Within r2SCAN+rVV10, trigonal Bi₂Se₃ (bismuth selenide) in P-3m1, trigonal is found to have an electron mass (in the ab plane) of 0.13 m_e and an electron mass (along c) of 1.1 m_e. Experiment gives Bi2Se3 (rhombohedral tetradymite type, R-3m) an electron mass of 0.19 m_e (in the basal plane, ARPES). Experiment gives Bi2Se3 (rhombohedral, R-3m) an electron mass of 0.3 m_e (along c, parabolic fit to earlier experimental kz dispersion).

Within r2SCAN+rVV10, orthorhombic AlKRb₂As₂ in Ibam, orthorhombic is found to have a volume of 31.9 Å³ per atom.

Within DFT-r2SCAN, hexagonal GaYO₃ in P6₃cm, hexagonal is found to have a bulk over shear modulus of 2.17, a longitudinal sound speed of 7.09 km/s, a transverse sound speed of 3.79 km/s, a mean sound speed of 4.23 km/s, a Debye temperature of 546 K and a minimum lattice thermal conductivity of 1.5 W/(m K).

Within DFT-r2SCAN, tetragonal Pt₄Mg₅Y₉ in P4/mmm, tetragonal is found to have a bulk modulus of 59 GPa.